Calculated properties

ZnI2, sheet by DFT (LDA) -> hole eff. mass (directional harmonic avg.) 0.405 m0
Y2RePt3Si4 (P-4m2) by hybrid DFT (HSE06) -> formation enthalpy -1.11 eV per atom
VFeCoAg (No. 47) by DFT (r2SCAN) (remark: doubtful: it relaxed to a cell whose proportions differ from the given one's by over 8%) -> volume per atom 13.6 A^3/atom
Ti3Pt2NiSi3 (No. 156) by PET-OMat-S (machine-learned potential) -> volume per atom 16.2 A^3/atom
Li3BrI2 (No. 44) by PET-OMat-S (machine-learned potential) -> B0 16 GPa
FeAu9Zn2 (No. 123) by PET-OMat-S (machine-learned potential) -> B0 126 GPa
GaVO4 (No. 65) by PET-OMat-S (machine-learned potential) -> volume per atom 10.3 A^3/atom
CaPt4Ag (No. 216) by MN15-L (remark: doubtful) -> N(E) within ~0.2 eV of EF 0.485 states/eV per atom
Li5PSe (P4/mmm) by HSE12 -> calculated direct band gap 3.088 eV
In3Ga2N3Sb2 (No. 44) by SevenNet-0 (machine-learned potential) -> polycrystalline shear modulus in the Voigt-Reuss-Hill approximation 9.19 GPa, isotropic Young's modulus in the Voigt–Reuss–Hill (VRH) scheme 25.64 GPa, Poisson's ratio νH in the Hill approximation 0.395, longitudinal wave velocity of the polycrystalline aggregate 2.893 km s⁻¹, speed of sound (shear waves, polycrystal) 1.208 km s⁻¹, Debye temperature derived from elastic moduli 149.2 K
Ba3TaSe6 (C2/m) by DFT (r2SCAN) -> avg. 1NN shell distance (Se site) 2.572 Å
ordered ScGa2Al0.5In0.5O6 (No. 5), uniaxial [100] strain of -1% by DFT (PBEsol) -> volume per atom 11.3 A^3/atom
Sn3Hg3Se2Te4 (No. 12), 33% unlike-species pairs, C2/m ordering by DFT (r2SCAN) -> volume per atom 28.4 A^3/atom
W4Mo3 (No. 139) by DFT (PBEsol) -> lowest zone-center optical phonon frequency (negative if imaginary) 79.16 cm-1
HfGa2F8 (No. 12) by DFT (LDA) -> formation enthalpy -3.25 eV per atom
MoO3 (No. 9) by TPSS (remark: doubtful) -> volume per atom 14.5 A^3/atom; vs expt.: MoO3 (Pnma): volume = 12.68 Å³/atom (diffraction)